Computed values

r²SCAN run on Bi3AsO7 (P-1, No. 2) finished: volume = 14 Å3/atom
r²SCAN run on Pd7InP2Te2 (I4/mmm, No. 139) finished: volume = 19 Å3/atom
r²SCAN run on Pd3Zn (P63/mmc, No. 194) finished: volume = 15 Å3/atom
r²SCAN+U+rVV10 run on NH4MnPO4·H2O (Pnma) finished: volume = 9 Å3/atom; vs expt.: MnPH6NO5 (Pmn21): volume 8.86 Å³/atom (295 K, diffraction)
r²SCAN run on CsBe2GaF8 (R-3m) finished: volume = 16 Å3/atom
r²SCAN+U run on Ba2YCr2F11 (P32, No. 145) finished: volume = 15 Å3/atom
r²SCAN+rVV10 run on CsFeScTe3 (P21/m, No. 11) finished: volume = 34 Å3/atom
r²SCAN run on half-Heusler ErPdSb finished: volume = 23 Å3/atom